Simulation summary

We ran DFT (PBEsol) on orthorhombic tantalum tin carbide Ta3SnC (No. 63) and found that its DOS within ~0.2 eV of E_F is 0.583 states/eV per atom, its G_Hill is 67.54 GPa, its VRH Young's modulus is 181.3 GPa, its Hill-averaged Poisson ratio is 0.342, its longitudinal sound velocity v_l (polycrystalline) is 4.465 km/s and its transverse sound velocity v_t of the polycrystalline aggregate is 2.186 km/s.
When unstrained UCu2P2 (P-3m1) is measured, the ordered moment is 2 μB (for U). We ran DFT (r2SCAN) on UCu2P2 (P-3m1) (+1.5% biaxial strain in the (10-10) plane) and found that its DOS within ~0.2 eV of E_F is 0.343 states/eV per atom, its spin polarization near E_F is 90.96 % and its maximum local spin moment is 2.078 μ_B.
When triclinic As1 Ge1 Sb3 Sn1 Zn2 (No. 1) (at 0.5 GPa) is calculated with DFT (PBEsol), the DOS within ~0.2 eV of E_F is 0.029 states/eV per atom.
We ran DFT (r2SCAN) on tetragonal Ge1 Pt4 Si2 Sn1 Sr2 (No. 115) (at 8 GPa) and found that its DOS within ~0.2 eV of E_F is 0.377 states/eV per atom.
We ran DFT (PBEsol) on Mg4In3Cd (P4/mmm) and found that its DOS within ~0.2 eV of E_F is 0.356 states/eV per atom.
When tetragonal Ta-Ir compound Ta2Ir (No. 139) (+2% uniaxial strain along [001], other dimensions held) is calculated with hybrid DFT (HSE06), the DOS within ~0.2 eV of E_F is 0.758 states/eV per atom and the Fermi velocity averaged over the Fermi surface is 4.771 10⁵ m/s.
When Cr2WCo5 (Cmmm) is calculated with DFT (r2SCAN) (remark: doubtful), the DOS within ~0.2 eV of E_F is 0.737 states/eV per atom, the spin polarization near E_F is -15.97 %, the G_Hill is 97.64 GPa, the VRH Young's modulus is 248.4 GPa, the Hill-averaged Poisson ratio is 0.272 and the longitudinal sound velocity v_l (polycrystalline) is 5.487 km/s.
We ran vdW-DF2 on tetragonal Co-Pt compound CoPt7 (No. 139) and found that its DOS within ~0.2 eV of E_F is 1.384 states/eV per atom, its spin polarization near E_F is -22.17 % and its maximum local spin moment is 1.858 μ_B.
In the lab, NiMnSb (F-43m) shows an ordered moment of 3.79 μB (for Mn, 15 K, polarized neutron scattering). When half-Heusler NiMnSb is calculated with DFT (r2SCAN), the DOS within ~0.2 eV of E_F is 0.263 states/eV per atom, the Fermi velocity averaged over the Fermi surface is 8.173 10⁵ m/s, the spin polarization near E_F is 65.94 % and the maximum local spin moment is 3.888 μ_B.
When tetragonal barium gold gallium germanide Ba2Au4GaGe3 (No. 115) is calculated with PBEsol+SOC, the DOS within ~0.2 eV of E_F is 0.471 states/eV per atom.
When L12 Cu3Al (Pm-3m) is calculated with DFT-LDA, the DOS within ~0.2 eV of E_F is 0.287 states/eV per atom and the Fermi velocity averaged over the Fermi surface is 10.80 10⁵ m/s.
When trigonal As2 Sc3 Se1 (No. 164) is calculated with HSE12s, the DOS within ~0.2 eV of E_F is 0.237 states/eV per atom.
When tetragonal barium strontium magnesium silicide BaSrMg2Si2 (No. 99) (-3.6% uniaxial strain along [100], other dimensions held) is calculated with DFT (PBEsol), the DOS within ~0.2 eV of E_F is 0.102 states/eV per atom, the strain energy is 9.931 meV atom⁻¹ and the uniaxial stress σ (positive in tension) is -3.421 GPa.
When tetragonal Sc-Ir-Ru compound ScIrRu2 (No. 123) is calculated with v2-sregTM, the DOS within ~0.2 eV of E_F is 1.128 states/eV per atom and the Fermi velocity averaged over the Fermi surface is 4.078 10⁵ m/s.
When rhombohedral Al1 Ga1 Ni1 Sc4 Zn1 (No. 160) is calculated with DFT (r2SCAN), the DOS within ~0.2 eV of E_F is 0.545 states/eV per atom.
We ran DFT (PBEsol) on TiPt8 (I4/mmm) (+1% uniaxial strain along [001]) and found that its DOS within ~0.2 eV of E_F is 0.912 states/eV per atom, its strain energy is 0.827 meV atom⁻¹ and its uniaxial stress σ (positive in tension) is 1.898 GPa.
When LaAlC (Cmcm) is calculated with DFT-LDA, the DOS within ~0.2 eV of E_F is 0.205 states/eV per atom.
We ran DFT-LDA on rhombohedral Al2 Ga2 N3 P1 (No. 160) (+1% biaxial strain in the (0001) plane) and found that its DOS within ~0.2 eV of E_F is 0.077 states/eV per atom.
We ran DFT (r2SCAN) on cubic Ta-Rh compound TaRh (No. 221) and found that its DOS within ~0.2 eV of E_F is 1.351 states/eV per atom and its Fermi velocity averaged over the Fermi surface is 4.505 10⁵ m/s.
When hexagonal titanium diboride (+3.38% shear strain between [1-100] and [11-20]) is calculated with DFT (r2SCAN), the DOS within ~0.2 eV of E_F is 0.127 states/eV per atom, the strain energy is 9.290 meV atom⁻¹ and the shear stress is 10.35 GPa.
We ran SOGGA on tetragonal Ni-Ir-Cu compound NiIrCu6 (No. 123) (+2% biaxial strain in the (001) plane, other dimensions held) and found that its DOS within ~0.2 eV of E_F is 0.754 states/eV per atom, its strain energy is 10.68 meV atom⁻¹ and its mean in-plane stress σ_∥ (positive = tensile) is 7.566 GPa.
When hexagonal Nb-Mo-Ir compound NbMoIr6 (No. 187) (+1.6% uniaxial strain along [1-100]) is calculated with DFT (PBEsol) (remark: doubtful: the average over energy may be far from the value at the Fermi level itself, and can even change the other way), the DOS within ~0.2 eV of E_F is 0.481 states/eV per atom.
We ran vdW-DF3-opt2 on trigonal Mg-La-Ni-Ga compound MgLaNi2Ga2 (No. 164) (+0.8% biaxial strain in the (0001) plane) and found that its DOS within ~0.2 eV of E_F is 0.638 states/eV per atom, its strain energy is 1.271 meV atom⁻¹ and its mean in-plane stress σ_∥ (positive = tensile) is 1.528 GPa.
When hexagonal Cu-Sn compound Cu3Sn (No. 194) (-1.2% biaxial strain in the (11-20) plane) is calculated with DFT (r2SCAN) (remark: doubtful), the DOS within ~0.2 eV of E_F is 0.273 states/eV per atom.